We ran DFT-r2SCAN on SrPt6P2 (Pa-3) and found that its volume is 17.2 Å³/atom. In experiments on SrPt6P2 (Pa-3), the volume is 16.90 Å³/atom (296 K, diffraction).
We ran DFT-r2SCAN on LiBC4O8 (Pnma) and found that its volume is 11.3 Å³/atom. In the lab, it shows a volume of 11.37 Å³/atom (295 K, diffraction).
When Ca5SnBr12 (C2/m) is calculated with r²SCAN+rVV10, the volume is 32.5 Å³/atom.
When Hf2Pt2SnGe (Pm) is calculated with DFT-r2SCAN, the volume is 20.3 Å³/atom.